| formula | space group | case | functional | remark | result | lab value |
|---|---|---|---|---|---|---|
| Sb | Pm-3m | - | DFT (PBE) | - | DOS(EF) 0.499 states/eV per atom; average vF 15.82 10⁵ m/s; G_Hill 23.75 GPa; Young's modulus E in the Hill approximation 62.21 GPa; elastic tensor component C11 138.5 GPa; elastic tensor component C12 12.45 GPa | Sb (R-3m): Young's modulus 78 GPa (293 K); Sb (trigonal, R-3m): shear modulus 20 GPa |
| BiSbSeTe2 | - | nanosheet | PW91 | doubtful | directionally averaged hole effective mass (harmonic mean) 0.271 m₀ | - |
| TiYO3 | P3m1 | pressurized to 20 GPa | DFT (PBE) | - | atomic volume 10.8 Å³/atom | TiYO3 (Pnma) at ambient pressure: volume 11.47 Å³/atom (127 K, diffraction) |
| PtNiGeSi | Pmn21 | - | MACE-MPA-0 (machine-learned potential) | - | atomic volume 14.5 Å³/atom | - |
| SiGe | P63/mmc | - | DFT (PBE) | - | polycrystalline shear wave velocity 2.450 km s⁻¹; θD from the mean sound velocity 308.9 K | - |
| fcc chromium dihydride | - | - | DFT (PBE) | not the ground state | calculated density 5.177 g/cm3; average nearest-neighbor distance 1.779 angstrom; cell length a 4.107 angstrom; average Cr-site bond length (8 nearest neighbors) 1.779 angstrom | - |
| ZnSiBi2 | P3m1 | lattice parameters set to ZnSiSb2 values | DFT (PBEsol) | - | near-Fermi-level density of states (DOS, window half-width ≈ 0.2 eV) 0.296 states/eV per atom; average vF 4.751 10⁵ m/s | - |
| Fe13Mn3 | P4/mmm | - | DFT (PBE) | - | near-Fermi-level density of states (DOS, window half-width ≈ 0.4 eV) 1.095 states/eV per atom; spin polarization near EF 42.26 %; highest spin moment of any atom 2.326 μB | - |